First-principles data

AlCu₃Li₂O₆ [C2/m, no. 12] / r2SCAN meta-GGA / max. atomic moment 0.64 μB / J_s 0.00 T / E(lowest non-FM order) − E(FM) -11.3 meV per magnetic atom
Eu3SiO5 [P63mc] / r2SCAN meta-GGA / max. atomic moment 6.70 μB / J_s 1.76 T / E(lowest non-FM order) − E(FM) 7 meV per magnetic atom; vs experimental value: Eu3SiO5 (P4/ncc): saturation moment per atom 2.23 μB (0 K)
GdUIr4 [F-43m] / r2SCAN meta-GGA / max. atomic moment 7.18 μB / J_s 1.02 T / absolute spin polarisation at the Fermi level 39 % / E(lowest non-FM order) − E(FM) 39 meV per magnetic atom
AuF₄Rb₂ [C2/c, no. 15] / r2SCAN meta-GGA / max. atomic moment 0.56 μB / J_s 0.08 T / E(lowest non-FM order) − E(FM) 0.0 meV per magnetic atom
V2F5 [C2/c] / r2SCAN+U (remark: the magnetic order is undecided) / max. atomic moment 1.90 μB / J_s 0.69 T / absolute spin polarisation at the Fermi level 100 % / E(lowest non-FM order) − E(FM) 2.9 meV per magnetic atom
VBr3 [R-3] / r2SCAN+rVV10 / max. atomic moment 1.82 μB / J_s 0.00 T
AcTcO3 [R-3c] / r2SCAN meta-GGA / max. atomic moment 1.19 μB / J_s 0.35 T / absolute spin polarisation at the Fermi level 100 % / E(lowest non-FM order) − E(FM) 26 meV per magnetic atom
MnNi₄O₈ [P1, no. 1] / r2SCAN+U / max. atomic moment 2.59 μB / J_s 0.26 T / E(lowest non-FM order) − E(FM) -11 meV per magnetic atom
Br₂Gd₂S [R-3m, no. 166] / r2SCAN+rVV10 / max. atomic moment 7.18 μB / J_s 0.00 T / E(lowest non-FM order) − E(FM) -121 meV per magnetic atom
NaNi2Mo2O10H3 [C2/m] / r2SCAN+U / max. atomic moment 1.71 μB / J_s 0.00 T / E(lowest non-FM order) − E(FM) -4 meV per magnetic atom
Ni₅O₈ [C2/m, no. 12] / r2SCAN+U / max. atomic moment 1.62 μB / J_s 0.00 T / E(lowest non-FM order) − E(FM) -14 meV per magnetic atom
TiZn [P4/mmm, no. 123] / r2SCAN+rVV10 / max. atomic moment 0.73 μB / J_s 0.00 T / absolute spin polarisation at the Fermi level 0.0 % / E(lowest non-FM order) − E(FM) -5 meV per magnetic atom
CoF₃ [P2₁/c, no. 14] / r2SCAN+U / max. atomic moment 3.10 μB / J_s 0.00 T / E(lowest non-FM order) − E(FM) -142 meV per magnetic atom; vs experimental value: CoF3 (rhombohedral VF3 type, R-3c): ordered moment 4.4 μB (for Co, neutron diffraction)
Fe₄Ge₂Lu [Pnnm, no. 58] / r2SCAN meta-GGA / max. atomic moment 2.64 μB / J_s 1.09 T / absolute spin polarisation at the Fermi level 9 %; vs experimental value: ordered moment 0.44 μB (orthorhombic low-temperature phase, powder, for Fe, neutron diffraction)
CoLiO₂ [Pna2₁, no. 33] / r2SCAN meta-GGA / max. atomic moment 2.60 μB / J_s 0.00 T / E(lowest non-FM order) − E(FM) -172 meV per magnetic atom
Mn₃O₄ [Cmcm, no. 63] / r2SCAN+U / max. atomic moment 4.22 μB / J_s 0.00 T / absolute spin polarisation at the Fermi level 0.0 % / E(lowest non-FM order) − E(FM) -13 meV per magnetic atom; vs experimental value: Mn3O4 (body-centred tetragonal, I41/amd): saturation magnetisation 0.274 T (0 K); Mn3O4 (hausmannite, I41/amd): ordered moment 3.64 μB (for Mn, 4.7 K, octahedral B site)
FeIrNi₂ [P4/mmm, no. 123] / DFT (PBE) / max. atomic moment 2.89 μB / J_s 1.13 T / absolute spin polarisation at the Fermi level 10 % / E(lowest non-FM order) − E(FM) 12 meV per magnetic atom
Mn₅Se₆Tl₂ [F222, no. 22] / r2SCAN meta-GGA / max. atomic moment 4.17 μB / J_s 0.16 T / E(lowest non-FM order) − E(FM) -338 meV per magnetic atom
FeNiSb₂ [Pnnm, no. 58] / r2SCAN meta-GGA / max. atomic moment 2.67 μB / J_s 0.00 T / absolute spin polarisation at the Fermi level 0.0 % / E(lowest non-FM order) − E(FM) -39.4 meV per magnetic atom
Cs2MnCl5 [Pnma] / r2SCAN+U / max. atomic moment 3.79 μB / J_s 0.00 T / E(lowest non-FM order) − E(FM) -20 meV per magnetic atom
MnO [I-43d, no. 220] / r2SCAN+U / max. atomic moment 4.00 μB / J_s 0.00 T / E(lowest non-FM order) − E(FM) -180.5 meV per magnetic atom; vs experimental value: MnO (Fm-3m): ordered moment 5 μB (for Mn, neutron diffraction)
NiMn3S6 [P-31c] / r2SCAN meta-GGA / max. atomic moment 3.70 μB / J_s 0.61 T / absolute spin polarisation at the Fermi level 100 % / E(lowest non-FM order) − E(FM) 56 meV per magnetic atom
CrF₆KNa₂ [Fm-3m, no. 225] / r2SCAN+U / max. atomic moment 2.39 μB / J_s 0.22 T / E(lowest non-FM order) − E(FM) 0.0 meV per magnetic atom
FeOCl·2H₂O [Cmc2₁, no. 36] / r2SCAN+rVV10 / max. atomic moment 3.55 μB / J_s 0.00 T / E(lowest non-FM order) − E(FM) -277 meV per magnetic atom
CrK₃O₈ [I-42m, no. 121] / r2SCAN meta-GGA (remark: the magnetic order is undecided) / max. atomic moment 1.05 μB / J_s 0.07 T / E(lowest non-FM order) − E(FM) 0.0 meV per magnetic atom
CrMnNiO₄ [Imma, no. 74] / r2SCAN+U (remark: the magnetic order is undecided) / max. atomic moment 3.40 μB / J_s 0.79 T / E(lowest non-FM order) − E(FM) -48.5 meV per magnetic atom
As₂Mn₂O₇ [P-31m, no. 162] / r2SCAN meta-GGA / max. atomic moment 4.17 μB / J_s 0.00 T / E(lowest non-FM order) − E(FM) -86 meV per magnetic atom
F₆FeKMo [Cm, no. 8] / r2SCAN+U / max. atomic moment 3.46 μB / J_s 0.00 T / E(lowest non-FM order) − E(FM) -3 meV per magnetic atom
CuF₆Pd [R-3, no. 148] / r2SCAN meta-GGA / max. atomic moment 0.79 μB / J_s 0.00 T
AlCrO₄Rb₂ [C2, no. 5] / DFT (PBE) / max. atomic moment 2.18 μB / J_s 0.26 T / E(lowest non-FM order) − E(FM) 6 meV per magnetic atom
CdFeO3 [Pnma] / r2SCAN meta-GGA / max. atomic moment 3.19 μB / J_s 0.00 T / absolute spin polarisation at the Fermi level 0.0 % / E(lowest non-FM order) − E(FM) -2 meV per magnetic atom
PtS₄Yb₂ [Cmmm, no. 65] / r2SCAN meta-GGA (remark: the magnetic order is undecided) / max. atomic moment 0.25 μB / J_s 0.00 T / absolute spin polarisation at the Fermi level 0.0 % / E(lowest non-FM order) − E(FM) -2 meV per magnetic atom